[HSE06@PBE] rhombohedral LiCsClBr (R3m, no. 160), at 0.5 GPa: computed direct band gap = 5.354 eV
[PET-OMAD-S (machine-learned potential)] monoclinic AlGa₂ScN₄ (Pm, no. 6): polycrystalline shear modulus in the Voigt-Reuss-Hill approximation = 76.91 GPa, Hill-averaged Young's modulus = 200.7 GPa
[PET-MAD-S 1.6 (machine-learned potential)] InBSb2 (R3m): V/N = 25.6 A^3/atom
[CHGNet 0.3.0 (machine-learned potential)] cubic ZrOS: bulk elastic modulus = 112 GPa
[BLYP] trigonal Sn₂ThO₆ (P3̄1m, no. 162) (remark: doubtful: it includes the strain energy of another functional's geometry): E_f = -2.37 eV per atom
[r2SCAN meta-GGA] TaRu (P4/mmm), +2% biaxial strain in the (001) plane: DOS within ~0.2 eV of E_F = 1.084 states/eV per atom, ⟨v_F⟩ = 4.401 10⁵ m/s
[DFT (PBEsol)] tetragonal Ti₂CaSrO₆ (P4/mmm, no. 123): E_f = -3.25 eV per atom
[PBE0+D3(BJ)] orthorhombic ordered Sc₀.₅In₀.₅N (Imma, no. 74) (remark: doubtful: it includes the strain energy of another functional's geometry): E − E(R3̄m ordering) = 14.79 meV per atom
[DFT (PBEsol)] orthorhombic ZrPbO₃ (Amm2, no. 38): V/N = 14.5 A^3/atom [measured: volume = 14.36 Å³/atom (diffraction)]
[HSE06@PBE] tetragonal Zr₂LaNaO₆ (P4/mmm, no. 123), at 4 GPa: computed band gap = 5.03 eV
[WC] tetragonal PtMoSi (I4mm, no. 107) (remark: doubtful: it includes the strain energy of another functional's geometry): E_f = -0.26 eV per atom
[PBE+SOC] SnHgSeTe (Pmm2): DOS within ~0.2 eV of E_F = 0.175 states/eV per atom, ⟨v_F⟩ = 6.261 10⁵ m/s
[optB88-vdW] orthorhombic NiPdSi₂ (Pmn2₁, no. 31): V/N = 14.0 A^3/atom
[DFT (PBE)] tetragonal Ni₂Y₂Mg (P4/mbm, no. 127): magnetic moment = 0.00 Bohr magnetons per atom
[PET-OMAD-S (machine-learned potential)] Ag2CuSn (Pmm2): bulk elastic modulus = 102 GPa
[WC] trigonal ZnMg₂O₃ (P3̄m1, no. 164), -1% biaxial strain in the (11-20) plane: computed band gap = 3.16 eV
[MACE-MPA-0 (machine-learned potential)] monoclinic ScLaO₃ (C2/m, no. 12): polycrystalline shear modulus in the Voigt-Reuss-Hill approximation = 47.30 GPa, Hill-averaged Young's modulus = 124.2 GPa, ν_VRH = 0.314, polycrystalline longitudinal sound velocity = 5.688 km s⁻¹, S-wave velocity of the polycrystalline material = 2.965 km s⁻¹, elastic-constant Debye temperature T_D = 406.8 K
[DFT-LDA] monoclinic ordered Sn₀.₅Ge₀.₅Se (Pm, no. 6), +3.6% shear strain between [001] and [010]: strain energy E_s = 1.355 meV per atom, tangential stress = 0.494 GPa
[rev-vdW-DF2] hexagonal VMoSe₄ (P6̄m2, no. 187), -2.25% biaxial strain in the (0001) plane: V/N = 19.6 A^3/atom
[DFT (PBE)] hexagonal Pt₂Mn₃Re₃ (P6̄m2, no. 187) (remark: doubtful): DOS within ~0.2 eV of E_F = 0.415 states/eV per atom
[DFT (PBEsol)] NbMoTe4, sheet, -0.5% biaxial strain in its plane: DOS within ~0.2 eV of E_F = 0.335 states/eV per atom
[r2SCAN meta-GGA] monoclinic Ni₅CoIr₂Si₈ (Pm, no. 6), +2% uniaxial strain along [010]: V/N = 12.6 A^3/atom
[DFT (PBEsol)] monoclinic SnSiS₂Se₂ (C2, no. 5): lattice parameter a = 8.158 Å, b = 9.448 Å, unit cell dimension c = 5.693 Å, calculated density = 3.864 g/cm3, ⟨d_NN⟩ = 2.232 Å, β (conventional cell) = 133.8 °
[WC] Nb2C (Pnma), +0.8% uniaxial strain along [010]: DOS within ~0.4 eV of E_F = 0.465 states/eV per atom